First-principles data

| Compound | Symmetry | Case | Functional | Remark | Result | observed |
|---|---|---|---|---|---|---|
| Ca2PtPd | Fm-3m, No. 225 | - | DFT-r2SCAN | - | computed band-gap energy 0.00 eV | - |
| BaLaPt4 | F-43m | - | DFT-r2SCAN | - | density of states within about 0.2 eV of the Fermi energy 0.658 states/eV per atom; ħω_p (directional average) 4.154 eV; direction-averaged resistivity scaling figure of merit (ρ0λ) 12.38 10⁻¹⁶ Ω m² | - |
| dicobalt boride | I4/mcm, No. 140 | - | HSEsol | - | computed band-gap energy 0.00 eV | band gap 0 eV (a metal, no gap) |
| Ba2MgZnAl | Cm, No. 8 | - | DFT (LDA) | - | density of states within about 0.4 eV of the Fermi energy 0.767 states/eV per atom | - |
| SrCd2PbTeSe3 | Pm, No. 6 | - | DFT-PBEsol | - | ε(0) 15.2 | - |
| Pb2AlTaO6 | Pmm2 | - | DFT-PBEsol | - | volume 12.2 Å³ per atom | - |
| Sr4PtAu | P4/mmm, No. 123 | - | PET-OMat-S (machine-learned potential) | without LO-TO splitting | highest Γ-point phonon frequency 136 cm-1 | - |
| InAlS2 | C2/m | - | DFT (LDA) | doubtful: it includes the strain energy of another functional's geometry | E_form -0.85 eV per atom | - |
| RbCsAg3AuAs2 | Cm, No. 8 | in the RbCsAg3AuP2 lattice | HISS+SOC | - | computed band-gap energy 1.59 eV | - |
| Pb3GeSe4 | P4/mmm, No. 123 | - | DFT-HSE06 | - | volume 27.8 Å³ per atom | - |
| BeZn2CdSeTe3 | Pm | at 8 GPa | HSE12 | - | computed band-gap energy 2.32 eV | - |
| Ca4PbTe5 | I4/mmm, No. 139 | applied [100]–[001] shear of +1.8% | DFT-PBEsol | without LO-TO splitting | highest Γ-point phonon frequency 185 cm-1 | - |
| EuGe2-type barium silicide | - | (11-20) biaxial strain, ε = -2.25% | DFT-PBEsol | - | volume 23.7 Å³ per atom | unstrained BaSi2 (P-3m1): volume 25.20 Å³/atom (diffraction) |
| HfZrMoNi | P4mm, No. 99 | - | DFT-r2SCAN | without LO-TO splitting | highest Γ-point phonon frequency 217 cm-1 | - |
| Rh4NiAu | P4/mmm, No. 123 | - | r2SCAN-L | - | volume 14.2 Å³ per atom | - |
| TiMoSi3C5 | P3m1, No. 156 | - | PET-OMat-S (machine-learned potential) | - | G_VRH 82.52 GPa; Hill Young's modulus EH 215.7 GPa; C11 320.1 GPa; C12 99.80 GPa; C13 117.2 GPa; C33 377.5 GPa | - |